orthorhombic MnFe₂Pt₄Ni₅ (Pmm2) / DFT-LDA / E_form: -0.13 eV/atom
rhombohedral ordered In₀.₄Al₀.₆P₀.₈As₀.₂ (R3m), in the unit cell of Ga₂Al₃P₄As / r2SCAN meta-GGA / average nearest-neighbour interatomic distance: 2.336 Å / average nearest-neighbor distance at the 4-coordinate In site: 2.455 Å
monoclinic Hf₂Ti₃B₂C₃ (Cm), under biaxial strain of +0.5% in the (010) plane / DFT (PBE) / maximum distance from C to its first-shell neighbors: 2.348 Å / strain perpendicular to the (010) plane: -0.210 %
hexagonal PbZnTe₂ (P6₃mc) / DFT-LDA / reciprocal of the direction-averaged inverse hole effective mass: 0.808 m_e
rhombohedral WNb₂Mo₃Co₇ (R3m), under biaxial strain of +1.5% in the (11-20) plane / DFT (PBEsol) / N(E) within ~0.4 eV of E_F: 1.212 states/eV per atom / spin polarisation near the Fermi level: -6.48 % / largest atomic spin magnetic moment: 1.018 μ_B / total energy per atom referenced to zero strain: 9.207 meV per atom / ⟨σ_∥⟩ (tension positive): 7.561 GPa
monoclinic NaVO₂ (C2/m) / AM05 / N(E) within ~0.4 eV of E_F: 0.593 states/eV per atom / largest atomic spin magnetic moment: 1.555 μ_B; vs expt.: ordered moment 0.98 μB (powder, for V)
tetragonal ordered Hf₀.₂₅Zr₀.₇₅O₂ (I-42m), at a pressure of 6 GPa / DFT (PBEsol) (remark: doubtful) / reciprocal of the direction-averaged inverse hole effective mass: 1.176 m_e
SnZn3O4 (Cm) / DFT (PBEsol) / average nearest-neighbor distance at the 4-coordinate Sn site: 2.259 Å
rhombohedral GaBPSb (R3m) / DFT (PBE) / K_0: 82 GPa
SrLa2Ni2O7 (I4/mmm) / PBE+U / largest atomic spin magnetic moment: 1.440 μ_B
cubic TaAl (Pm-3m) / DFT (PBE) (remark: doubtful: it includes the strain energy of another functional's geometry) / E_form: 0.09 eV/atom; vs expt.: TaAl (phase not stated): formation enthalpy -19.2 kcal/mol (298 K)
orthorhombic Ba₂BiTaO₆ (Pmm2), under biaxial strain of +3% in the (100) plane / DFT (PBE) / minimum optical phonon frequency ω_min at the Γ point (imaginary modes negative): -71.53 cm^-1 / average ε_∞: 4.462 / long-wavelength index of refraction (isotropic average): 2.112